Crystal, Space group, Case, expt., Theory, Remark, Result
orthorhombic TiRuAgPt intermetallic, "Pmmm, no. 47", -, -, DFT-PBEsol, doubtful: the cell's symmetry or starting geometry may have kept it from a lower structure, resistivity ρ at 300 K 38.3 micro-ohm cm
rhombohedral Pd4AgAu3 intermetallic, "R-3m, no. 166", -, -, RPA@r²SCAN, -, alloy formation enthalpy from the R-3m parent compounds PdAg and PdAu -5.592 meV per atom
Fr2NaBiH2F4, I4/mmm, -, -, r²SCAN+D3(BJ), -, ε(0) 10.1
trigonal calcium silver telluride CaAg2Te2, "P-3m1, no. 164", -, -, DFT-PBEsol, doubtful, average ε∞ 9.963; directionally averaged long-wavelength refractive index 3.156
triclinic Ga2MgSSe2Te, "P1, no. 1", -, -, PET-OMat-S (machine-learned potential), -, bulk modulus B0 31 GPa
Cs5RbAu4I2, C2/m, -, -, DFT (r2SCAN), -, electron effective mass 0.51 mₑ
LiTaO3, Pm-3m, -, -, BLYP, -, Γ-point frequency of the computational cell's topmost phonon branch 948.0 cm⁻¹
cadmium tin phosphide chalcopyrite, -, -, formation enthalpy = -89.8 kJ/mol, r²SCAN+SOC, -, formation enthalpy -0.18 eV per atom
hexagonal Ni2Sn3 intermetallic, "P63/mmc, no. 194", -, -, DFT-PBEsol, -, volume 18.4 Å3/atom
monoclinic Bi4ClI3S4, "Cm, no. 8", -, -, SCAN0, -, calculated minimum direct energy gap 3.094 eV
rhombohedral GeNaP, "R3m, no. 160", -, -, DFT (LDA), -, orientationally averaged effective hole mass (harmonic average) 0.408 mₑ; G_VRH 29.30 GPa; aggregate Young's modulus Y (VRH) 72.42 GPa; elastic modulus C11 114.5 GPa; elastic modulus C12 24.09 GPa
tetragonal BiIn4Sb2Se, "I-42m, no. 121", -, -, DFT (r2SCAN), -, electronic density of states near the Fermi level (within about 0.4 eV) 0.278 states/eV per atom; Γ-point frequency of the computational cell's topmost phonon branch 165.3 cm⁻¹; alloy formation enthalpy from the I-42m parent compounds In4Sb3Se and In4Bi3Se -2.049 meV per atom
rhombohedral CuCrSe2 (copper chromium diselenide), "R3m, no. 160", at 15 GPa, -, MACE-MPA-0 (machine-learned potential), without LO-TO splitting, highest-frequency Γ mode without LO–TO splitting 314 cm⁻¹
tetragonal Ca2LiOP, "P4/mmm, no. 123", -, -, DFT (LDA), -, formation enthalpy -2.04 eV per atom
rhombohedral Ge3Hf3N8, "R-3m, no. 166", "(11-20)-plane biaxial strain: +3%, cell clamped out of plane", -, hybrid DFT (HSE06), -, calculated electronic band gap 2.32 eV
tetragonal zirconium ruthenium palladium silicide ZrRuPdSi2, "I-4m2, no. 119", -, -, DFT (r2SCAN), -, phonon-limited in-plane resistivity ρab at 300 K 30.00 micro-ohm cm; phonon-limited electrical resistivity ρc at 300 K 16.17 micro-ohm cm; electron-phonon interaction constant lambda 0.458; electron mean free path (EMFP) at 300 K 6.210 nm
NbRu2Ge, Fm-3m, on the lattice of HfRu2Ge, -, DFT (r2SCAN), -, electronic density of states near the Fermi level (within about 0.2 eV) 1.500 states/eV per atom; avg. Fermi velocity vF 1.786 10⁵ m/s; Drude plasma energy ħω_p averaged over directions 3.473 eV; mean ρ0 × λ over crystal directions 10.27 10⁻¹⁶ Ω m²
cubic Nb3Pd intermetallic, "Pm-3n, no. 223", -, -, LAK, -, volume 18.1 Å3/atom
trigonal ordered MgSe0.5Te0.5, "P3m1, no. 156", at 6 GPa, -, mBEEF, -, volume 26.6 Å3/atom
orthorhombic hafnium cobalt phosphide Hf2CoP, "Amm2, no. 38", -, -, DFT-PBEsol, -, electronic density of states near the Fermi level (within about 0.2 eV) 0.977 states/eV per atom; avg. Fermi velocity vF 2.474 10⁵ m/s; G_VRH 84.84 GPa; aggregate Young's modulus Y (VRH) 220.0 GPa; Drude plasma energy ħω_p averaged over directions 3.461 eV; mean ρ0 × λ over crystal directions 11.38 10⁻¹⁶ Ω m²
monoclinic HfMg3N6TiZr, "C2, no. 5", -, -, r²SCAN+D3(BJ)-ATM, -, average ε∞ 8.313; directionally averaged long-wavelength refractive index 2.883
MgZn5S4Te2, P3m1, -, -, DFT (r2SCAN), -, unit-cell edge length a 4.002 Å; unit cell dimension c 19.93 Å; crystallographic density Dx 4.414 g cm⁻³; mean NN distance 2.410 Å
Ga2Se2Te, I41md, -, volume = 28.26 Å³/atom (diffraction), PET-MAD-S 1.6 (machine-learned potential), -, volume 29.0 Å3/atom
Rb2MgZn2Se4, C2/m, -, -, r²SCAN+D4, -, electron effective mass 0.22 mₑ
tetragonal SrLiZn intermetallic, "P4/nmm, no. 129", -, -, PET-OMat-S (machine-learned potential), -, G_VRH 9.40 GPa; aggregate Young's modulus Y (VRH) 24.46 GPa; elastic modulus C11 29.81 GPa; elastic modulus C12 20.29 GPa; elastic modulus C13 15.63 GPa; elastic modulus C33 24.56 GPa
TiSiC2, Pmc21, -, -, hybrid DFT (HSE06), -, calculated electronic band gap 1.39 eV
cubic Nb6PdRh intermetallic, "Pm-3, no. 200", -, -, DFT (r2SCAN), -, electronic density of states near the Fermi level (within about 0.4 eV) 0.934 states/eV per atom; G_VRH 83.32 GPa; aggregate Young's modulus Y (VRH) 220.2 GPa; Γ-point frequency of the computational cell's topmost phonon branch 275.5 cm⁻¹; alloy formation enthalpy from the Pm-3n parent compounds Nb3Rh and Nb3Pd -0.545 meV per atom; polycrystalline Poisson's ratio ν (Hill average) 0.321
Mg2Ag6B, Fm-3m, -, -, DFT (r2SCAN), -, crystallographic density Dx 7.768 g cm⁻³; mean NN distance 2.367 Å; unit-cell edge length a 8.454 Å; mean distance between the Ag site and its first-shell neighbors 2.189 Å
tetragonal lithium aluminum indium selenide Li2AlInSe4, "I-4, no. 82", -, -, PET-OMAD-S (machine-learned potential), -, G_VRH 14.79 GPa; aggregate Young's modulus Y (VRH) 38.95 GPa; elastic modulus C11 47.75 GPa; elastic modulus C12 25.79 GPa; elastic modulus C13 30.93 GPa; elastic modulus C33 49.68 GPa
monoclinic Br4F4PbSn3, "Cm, no. 8", -, -, SOGGA, doubtful, orientationally averaged effective hole mass (harmonic average) 0.473 mₑ
trigonal ordered Ga0.625In0.375Sb, "P3m1, no. 156", -, -, hybrid DFT (HSE06), -, calculated minimum direct energy gap 0.183 eV
tetragonal zirconium nitride Zr2N, "P42/mnm, no. 136", -, -, WC, -, electronic density of states near the Fermi level (within about 0.2 eV) 0.523 states/eV per atom